A15 SnV₃, +0.5% biaxial strain in the (001) plane / HSE / calculated VBM–CBM gap 0.00 eV; vs experimental value: unstrained SnV3 (Pm-3n): band gap = 0 eV (a metal, no gap)
Cu₂MgTe₂ (#166) / r²SCAN / cell volume per atom 22.0 Å³/atom
AlTi₂C (#160) / r²SCAN+D3(BJ) / cell volume per atom 13.6 Å³/atom
Sn₂Pd₂Ba (#12), +2.4% uniaxial strain along [100], other dimensions held / MACE-MPA-0 (machine-learned potential) (remark: without LO-TO splitting) / highest Γ-point phonon frequency 160 cm^-1
NbTaAl6 (P4/mmm) / vdW-DF-cx (remark: doubtful: it includes the strain energy of another functional's geometry) / formation energy from the elements -0.37 eV per atom
ordered In₀.₂₅Ga₀.₇₅P₀.₇₅As₀.₂₅ (#160), on the lattice of InGa3P3Sb / r²SCAN (remark: without LO-TO splitting) / highest Γ-point phonon frequency 345 cm^-1
Ba₄PI₂Br₃ (#8) / r²SCAN / average nearest-neighbor distance around I (CN = 3) 3.485 Å / average nearest-neighbor distance around Br (CN = 3) 3.283 Å
InAl₃AsBi₃ (#160) / GGA-PBEsol / near-Fermi-level density of states (DOS, window half-width ≈ 0.2 eV) 0.077 states/eV per atom / Voigt–Reuss–Hill shear modulus 20.62 GPa / polycrystalline Young's modulus (Hill) 53.70 GPa / c11 74.36 GPa / c12 32.82 GPa / c13 26.47 GPa
B2Al3N3P2 (R3m) / GGA-PBEsol / near-Fermi-level density of states (DOS, window half-width ≈ 0.2 eV) 0.141 states/eV per atom / Voigt–Reuss–Hill shear modulus 52.46 GPa / polycrystalline Young's modulus (Hill) 141.4 GPa / c11 179.7 GPa / c12 121.9 GPa / c13 113.2 GPa
Ag₂Cs₃Br (#123), on the lattice of Cs3Ag2I / SCAN0 / calculated VBM–CBM gap 1.39 eV
ThBaF₆ (#225) / r²SCAN (remark: without LO-TO splitting) / highest Γ-point phonon frequency 548 cm^-1
GaCd₂Ag (#160), on the lattice of AgZn2Ga / PET-MAD-S 1.6 (machine-learned potential) (remark: without LO-TO splitting) / highest Γ-point phonon frequency 265 cm^-1
Sc₂O₃ (#60) / r²SCAN / calculated density 4.055 g/cm^3 / mean nearest-neighbor separation 2.066 Å / a 7.739 Å / b 5.329 Å / c-axis length 5.478 Å / ⟨d⟩ from the Sc site to its 6 NNs 2.133 Å; vs experimental value: Sc2O3 (cubic, Ia-3): density = 3.91 g/cm³ (single crystal)
CuC₂N₂Se₂ (#2), on the lattice of CuC2N2S2 / rVV10 / lowest Γ-point phonon frequency excluding acoustic modes (imaginary reported as negative) 48.17 cm^-1
YLaRbKTe₄ (#10) / MACE-MPA-0 (machine-learned potential) / compression modulus 23 GPa
HfPb2 (P4/nmm) / LDA (VWN) / near-Fermi-level density of states (DOS, window half-width ≈ 0.2 eV) 0.732 states/eV per atom
BaZnCu (P-6m2) / BLYP / near-Fermi-level density of states (DOS, window half-width ≈ 0.2 eV) 0.655 states/eV per atom / average Fermi velocity 5.472 10⁵ m/s
Ti6Ru2CoNiCu2 (I4mm) / r²SCAN / calculated density 7.287 g/cm^3 / mean nearest-neighbor separation 2.606 Å / a 4.303 Å / c-axis length 18.07 Å / average nearest-neighbor distance around Co (CN = 8) 2.595 Å / average nearest-neighbor distance around Ni (CN = 8) 2.594 Å
InMg₂ (#139) / r²SCAN / formation energy from the elements -0.08 eV per atom
NiFe₂W (#123) / WC / near-Fermi-level density of states (DOS, window half-width ≈ 0.2 eV) 0.712 states/eV per atom / average Fermi velocity 2.892 10⁵ m/s / electron spin polarization in an energy window around EF -51.46 % / maximum local spin moment 1.127 μ_B
BaSiF₆ (#166) / GGA-PBEsol / cell volume per atom 12.9 Å³/atom; vs experimental value: volume = 13.08 Å³/atom (diffraction)
Ca₄LiB₃N₆ (#229), on the lattice of LiSr4B3N6 / HLE16 / average high-frequency dielectric constant 3.701 / zero-frequency electronic refractive index (directional average) 1.924 / linear birefringence (e-ray index minus o-ray index) 0.000
Ni₂La₂SiP (#187) / HSE / near-Fermi-level density of states (DOS, window half-width ≈ 0.2 eV) 0.352 states/eV per atom
ordered In₀.₄Ga₀.₄Al₀.₂As₀.₆P₀.₄ (#8) / MACE-MPA-0+D3(BJ) (machine-learned potential) / cell volume per atom 23.9 Å³/atom
Zr2NbIn (P4/mmm) / OFR2 / calculated VBM–CBM gap 0.00 eV
ScYNaKS₄ (#10) / r²SCAN / calculated smallest valence-to-conduction band gap at the same k-point 2.318 eV
Al₃FeMn₂ (#123), +6.75% shear strain between [001] and [110] / SevenNet-0 (machine-learned potential) (remark: without LO-TO splitting) / highest Γ-point phonon frequency 336 cm^-1
CaHg2Cd2S5 (Imm2) / GGA-PBEsol (remark: doubtful) / average high-frequency dielectric constant 7.253 / zero-frequency electronic refractive index (directional average) 2.693
WVGe₄ (#12) / GGA-PBEsol / lowest Γ-point phonon frequency excluding acoustic modes (imaginary reported as negative) 141.2 cm^-1
CrSc₂CuO₆ (#12) / GGA-PBEsol (remark: doubtful) / Voigt–Reuss–Hill shear modulus 40.16 GPa / polycrystalline Young's modulus (Hill) 108.9 GPa / highest phonon frequency at q = 0 for the cell used in the calculation 659.5 cm^-1 / Voigt-Reuss-Hill Poisson ratio ν_VRH 0.356 / longitudinal acoustic velocity (polycrystalline average) 6.184 km s⁻¹ / polycrystalline transverse sound velocity 2.920 km s⁻¹
ordered Mg₀.₂Cd₀.₈Se (#160), -1.2% biaxial strain in the (0001) plane / PET-OMAD-S (machine-learned potential) (remark: without LO-TO splitting) / highest Γ-point phonon frequency 296 cm^-1
trigonal BaSi2 (P-3m1), at 0.5 GPa / HSE / calculated VBM–CBM gap 0.00 eV; vs experimental value: BaSi2 (orthorhombic BaSi2 type, Pnma) at ambient pressure: band gap = 1.3 eV (300 K, indirect)